r2SCAN meta-GGA predicts that substitutional Cd on the Al site in ordered Ga₀.₇₅Al₀.₂₅P₀.₂₅Sb₀.₇₅ (No. 25) (1 out of 4) has a length of lattice vector a of 4.250 Å, a lattice constant b of 4.195 Å, a cell length c of 12.04 Å, a ⟨dNN⟩ (dopant site, 4-fold coordination) of 2.691 Å and a ΔV_atom/V_atom of 0.862 %.
HSE06 hybrid DFT predicts that a neutral Sb-on-Nb antisite (11-fold site) in Nb₅Ge₂Sb (No. 140) (32-atom cell, chemical potentials of the pure elements) (remark: doubtful: it includes the strain energy of another functional's geometry) has a defect formation enthalpy ΔHf of 2.5 eV.
HSE12 predicts that FeNi2 (P-62m) has a theoretical energy gap of 0.0 eV.
PBEsol+DMFT gives the (112̄0) face of MnHgSe₂ (No. 166) (slab thickness = 6.7 Å) a largest long-lived d-shell local moment in the paramagnetic state of 3.566 μB and a maximum instantaneous local moment of a d shell of 3.742 μB.
r2SCAN meta-GGA gives ordered In₀.₆Ga₀.₄As (No. 5) an effective mass of electrons of 0.02 m_0. Experimentally, In0.6Ga0.4As (alloy, F-43m) has an electron mass of 0.038 m_e (300 K, n-type, n = 1e18 to 1e19 cm-3, infrared reflectivity).
optB86b-vdW gives a neutral Pd vacancy defect (next to 2 Ca and 10 Pd) in CaPd₇ (No. 225) (Pd-rich limit, 32-atom supercell) (remark: doubtful: it includes the strain energy of another functional's geometry) a defect formation enthalpy ΔHf of 1.2 eV.
HSE06 hybrid DFT predicts that a neutral P-on-Ga antisite (next to 2 As and 2 Sb) in Ga₆PAs₂Sb₃ (No. 8) (simulation box of 36 atoms) (remark: doubtful: the k-points may have missed a band edge, or a crossing of bands) has a theoretical largest energy gap near the Fermi level of 0.350 eV and a theoretical energy gap between occupied and unoccupied states of 0.350 eV.
r2SCAN+D3(BJ)-ATM gives substitutional O on the P site (site 3 of 6) in ordered Ga₀.₇₅Al₀.₂₅P₀.₇₅As₀.₂₅ (No. 25) (1 out of 12) a substitutional energy of -0.3 eV.
r2SCAN meta-GGA gives Na₂ZnSi₂O₆ (No. 43) a length of lattice vector a of 7.106 Å, a lattice constant b of 21.36 Å and a cell length c of 7.405 Å. In the lab, Na2ZnSi2O6 (Fdd2) shows a = 7.12, b = 21.503, c = 7.4 Å (diffraction, on the paper's own axes).
TM predicts that TiNi₃Ge₂ (No. 194) has a N(E) within ~0.4 eV of EF of 0.707 states/eV per atom.
HSE06 hybrid DFT gives ordered Hg₀.₅Zn₀.₅Se₀.₂₅Te₀.₇₅ (No. 156) a theoretical largest energy gap near the Fermi level of 0.312 eV and a theoretical energy gap between occupied and unoccupied states of 0.312 eV.
r2SCAN+D3(BJ) predicts that a neutral Sc-on-Y antisite in Y3Sc2Al3O12 (Ia-3d) (80-atom cell, from the pure elements) has a defect formation enthalpy ΔHf of 1.1 eV.
HSE06 hybrid DFT predicts that a neutral Ti vacancy defect (site 2 of 2) in ordered Hf₀.₃₇₅Zr₀.₃₇₅Ti₀.₂₅N (No. 8) (simulation box of 48 atoms) has a N(E) within ~0.4 eV of EF of 0.253 states/eV per atom.
r2SCAN meta-GGA predicts that Au4Ag3Sn2 (C2/m) has a N(E) within ~0.2 eV of EF of 0.233 states/eV per atom.
PET-OMat-S (machine-learned potential) predicts that a neutral Rh-on-Ni antisite in YRh₄NiGa₂ (No. 123) (32-atom cell, chemical potentials of the pure elements) has a defect formation enthalpy ΔHf of 0.6 eV.
r2SCAN+SOC gives the (1 1 0) face of Zr₄Al (No. 87) (slab thickness = 14.9 Å) a work function φ of 3.4 eV.
r2SCAN meta-GGA predicts that substitutional Zn on the Ga site in Zr₄GaSb (No. 124) (1 out of 4) has a substitutional energy of 1.1 eV.
r2SCAN+D4 predicts that a neutral P vacancy defect (next to 1 Al, 2 Ga and 1 P) in ordered Ga₀.₅Al₀.₅P (No. 11) (32-atom cell, chemical potentials of the pure elements) (remark: doubtful: it includes the strain energy of another functional's geometry) has a defect formation enthalpy ΔHf of 3.0 eV.
r2SCAN+SOC gives a neutral As vacancy defect in Sr₂In₂Bi₂As (No. 12) (simulation box of 28 atoms) a N(E) within ~0.4 eV of EF of 0.371 states/eV per atom.
OFR2 gives a neutral N vacancy defect (site 3 of 4) in ordered Zr₀.₈₇₅Ti₀.₁₂₅N (No. 123) (32-atom cell, chemical potentials of the pure elements) (remark: doubtful: it includes the strain energy of another functional's geometry) a defect formation enthalpy ΔHf of 3.4 eV.
DFT (PBEsol) predicts that a (100) film of WPd3 (about 9 Å thick ({0001} on the underlying hexagonal axes), with Ni for the outermost Pd) has a theoretical energy gap of 0.0 eV.
r2SCAN meta-GGA predicts that Ca₃Zn₂Ga (No. 123) has a length of lattice vector a of 3.630 Å, a cell length c of 11.11 Å, a density of 3.638 g/cc, an avg. NN distance rNN of 3.158 Å and a minimum interatomic distance of 3.152 Å.
DFT (PBEsol) predicts that LuPtSi (No. 43) (remark: doubtful: it relaxed to a cell whose proportions differ from the given one's by over 8%) has an average volume per atom of 19 A^3/atom.
DFT (PBEsol) predicts that the (112̄0) face of ordered Mg₀.₂₅Zn₀.₇₅S₀.₂₅Se₀.₇₅ (No. 156) (slab thickness = 7.9 Å) has a theoretical minimum direct energy gap of 2.381 eV.
DFT (PBEsol) predicts that the (1 1 0) face of quaternary Heusler CrFeCoGe (No. 216) (slab thickness = 4.0 Å) (remark: doubtful) has a N(E) within ~0.2 eV of EF of 1.138 states/eV per atom, a spin polarization around the Fermi energy of 46.49 % and a highest spin magnetic moment among all atomic sites of 2.201 μB.
r2SCAN+SOC predicts that a neutral Ta-on-Ti antisite in Sr₃TaTi₂O₉ (No. 164) (45-atom cell, chemical potentials of the pure elements) (remark: doubtful: it includes the strain energy of another functional's geometry) has a defect formation enthalpy ΔHf of 1.6 eV.
optB86b-vdW gives ordered In₀.₆₂₅Ga₀.₃₇₅P (No. 8) a theoretical largest energy gap near the Fermi level of 0.546 eV and a theoretical energy gap between occupied and unoccupied states of 0.546 eV.
r2SCAN meta-GGA predicts that Sn substituting for Ir in Ca4IrO6 (R-3c) (1 in 4) has a length of lattice vector a of 9.367 Å, a cell length c of 11.19 Å, a ⟨dNN⟩ (dopant site, 6-fold coordination) of 2.066 Å and a ΔV_atom/V_atom of 1.406 %.
r2SCAN+rVV10 predicts that the (101̄0) face of dinickel silicide (No. 189) (slab thickness = 11.1 Å) has a N(E) within ~0.2 eV of EF of 0.522 states/eV per atom.
v2-sregTM gives the (112̄0) face of ordered SrMg₀.₅Zn₀.₅ (No. 160) (slab thickness = 7.1 Å) a work function φ of 3.0 eV.
optB88-vdW gives a neutral Pt vacancy defect (site 2 of 3) in Ca₂Pt₄ZnSn₃ (No. 115) (simulation box of 30 atoms) a N(E) within ~0.4 eV of EF of 0.475 states/eV per atom.
HSE06 hybrid DFT gives a neutral Cl vacancy in TlCdSbCl6 (P312) (27-atom cell) (remark: doubtful) a theoretical largest energy gap near the Fermi level of 1.899 eV.